tungsten molybdenum oxide WMoO6 (P21), +2.4% biaxial strain in the (001) plane
functional: r²SCAN
calculated lowest direct bandgap: 1.512 eV

ε-FeSi (P213)
functional: HSEsol
remark: doubtful: the step to a band edge, which was taken from another method's bands, may not hold here
calculated lowest direct bandgap: 1.381 eV
expt.: smallest direct gap 0.07 eV (cubic FeSi (B20), single crystal, 7 K, spectroscopic ellipsometry)